{"formula": "LiCl", "sg": "#139", "expt.": "LiCl (Fm-3m): volume = 17.00 Å³/atom (diffraction)", "xc": "optB88-vdW", "average volume per atom [Å³/atom]": 19.9}